{"formula": "BaMg₃GeBiF", "sg": "#164", "xc": "r²SCAN+rVV10", "calculated band gap [eV]": 0.74}
{"formula": "Rb₈WMo₈Sb₆TeO₄₈", "sg": "#5", "xc": "DFT-HSE06", "calculated band gap [eV]": 1.74}
{"formula": "TaAu2", "sg": "I4/mmm", "xc": "DFT-r2SCAN", "density [g/cm³]": 18.41, "energy above competing phases [meV/atom]": 134, "cohesive energy [eV/atom]": 4.90, "states at Fermi level [per eV per atom]": 0.54}
{"formula": "YIn₃S₆", "sg": "#11", "xc": "DFT-r2SCAN", "calculated band gap [eV]": 1.57}
{"formula": "Zr3C2Bi3", "sg": "C2/m", "xc": "DFT-r2SCAN", "formation energy [eV per atom]": -0.61}
{"formula": "Ta₂VB₄", "sg": "#71", "case": "(015) surface plane", "xc": "DFT-r2SCAN", "surface energy [J/m²]": 2.89}
{"formula": "BeAl2SiO6", "sg": "Pnma", "xc": "DD-RSH-CAM", "calculated excess of the least direct gap over the band gap by DD-RSH-CAM [eV]": 0.00}
{"formula": "ordered Sr₂Ca₃O₁₃P₃", "sg": "#147", "xc": "DFT-HSE06", "calculated band gap [eV]": 4.87}
{"formula": "Na₂ZnSe₂", "sg": "#72", "experiment": "band gap = 2.9 eV (powder, diffuse reflectance)", "xc": "DFT-HSE06", "calculated band gap [eV]": 2.81}
{"formula": "AgCuCdSiTe4", "sg": "I-4", "xc": "HSE06+D3", "calculated band gap [eV]": 1.32}
{"formula": "RaLu2Se4", "sg": "Pnma", "xc": "the study of doping limits (r²SCAN, against HSE06's band edges)", "p-type doping limit above the valence-band top [eV]": -0.54, "n-type doping limit below the conduction-band bottom [eV]": -0.96, "higher doping limit [eV]": -0.54}
{"formula": "ordered Ti₃Ge₀.₅Si₀.₅", "sg": "#81", "case": "(210) surface plane", "xc": "DFT-r2SCAN", "work function [eV]": 3.93}